First-principles data

WTiN2 (space group P-6m2), P-6m2 configuration, 8% heteroatomic pairs / PBEsol / volume 9.8 Å³/atom
ordered InP0.5As0.25Sb0.25 (space group R3m) / r2SCAN / volume 28.7 Å³/atom
ordered Sb2Se0.75Te0.25 (space group P3m1), -2.4% (0001) biaxial strain / r2SCAN / volume 29.5 Å³/atom
thortveitite-type Mg2As2O7 (space group C2/m) / PBEsol / volume 11.9 Å³/atom; vs expt.: volume 11.77 Å³/atom (diffraction)
ScGa3O6 (space group Cm) / PBEsol / volume 10.6 Å³/atom
CsCl-type GaNi, -3% (110) biaxial strain / PBEsol / volume 11.5 Å³/atom; vs expt.: unstrained GaNi (Pm-3m): volume 12.09 Å³/atom (diffraction)
AlLu4LiSe8 (space group F-43m), -1.2% (110) biaxial strain / PET-MAD-S 1.6 (machine-learned potential) / volume 25.3 Å³/atom
CrBiS2Br2 (space group Pmm2), ε_[010] = +3.6%, uniaxial / rev-vdW-DF2 / volume 26.8 Å³/atom
C15 Pd2Ca / r2SCAN / volume 18.9 Å³/atom
NiAl (space group R-3m) / r2SCAN / volume 12.2 Å³/atom; vs expt.: NiAl (Pm-3m): volume 11.96 Å³/atom (diffraction)
HgAuNa (space group P-6m2) / RPBE / volume 22.8 Å³/atom
ordered In0.75Ga0.25N (space group Pm), ε_[010] = +1%, uniaxial / r2SCAN / volume 14.5 Å³/atom
CSi3 (space group P3m1), ε_[0001] = +1.2%, uniaxial / PBEsol / volume 14.4 Å³/atom
L11 CuPt / PBEsol / volume 13.5 Å³/atom
Sc2GaAlO6 (space group P-6m2), -0.75% uniaxial strain along [1-100] / PBEsol / volume 10.6 Å³/atom
Fe4HgPb (space group P-6m2) / PBEsol / volume 14.8 Å³/atom
AlAg (space group R-3m), ε_[1-100] = -2%, uniaxial / MACE-MPA-0 (machine-learned potential) / volume 16.8 Å³/atom
GeSi2O6 (space group C222), +1% biaxial strain in the (010) plane / PBEsol / volume 14.8 Å³/atom
ordered GaTe0.5Se0.5 (space group R3m), -2.4% (0001) biaxial strain / LDA / volume 25.7 Å³/atom
NbBiBa2O6 (space group P4/mmm) / PBEsol / volume 15.7 Å³/atom
Ta4OSe7 (space group P3m1) / LDA / volume 19.5 Å³/atom
alpha-Ti / GFN1-xTB (tight binding) / volume 18.3 Å³/atom; vs expt.: volume 17.66 Å³/atom (diffraction)
NiScP (space group F-43m) / PBEsol / volume 14.7 Å³/atom
ordered Ga0.75Al0.25N (space group P3m1) / SevenNet-0+D3(BJ) (machine-learned potential) / volume 11.2 Å³/atom